Calculated properties

Formula, Space group, Case, Method, Remark, Volume [Å³/atom], expt.
FeIr3Sn4, R3, -, PET-OMat-S (machine-learned potential), not the ground state, 17.5, -
Ge3Si, "P3m1, trigonal", -, GFN1-xTB (tight binding), -, 23.7, -
LuFe2SiC, Cmcm, -, PBE, -, 12.7, -
Cr2SiO5, "Cmc2_1, orthorhombic", -, PBE+U, -, 12.3, -
Hg3Mg3SeTe5, "P3m1, trigonal", -, PET-OMat-S (machine-learned potential), -, 34.4, -
CrAu4, "I4/m, tetragonal", -0.5% uniaxial strain parallel to [100], MACE-MPA-0 (machine-learned potential), -, 17.6, -
BaSrHf2O6, "P4/mmm, tetragonal", -, r2SCAN, -, 14.3, -
SiCl3, "C2/m, monoclinic", -, rev-vdW-DF2, -, 28.4, -
AlCu, "P3m1, trigonal", -, PBEsol, -, 13.5, AlCu (C2/m): volume = 14.03 Å³/atom (diffraction)
ScPb2TaO6, Pmm2, -3% uniaxial strain along [100], r2SCAN, -, 13.8, -
TaV2NbSi4, "Pmmm, orthorhombic", -, PBE, -, 14.5, -
TiSnSi2O8, "P3, trigonal", "P3 ordered phase, 25% dissimilar pairs", PBE, -, 19.5, -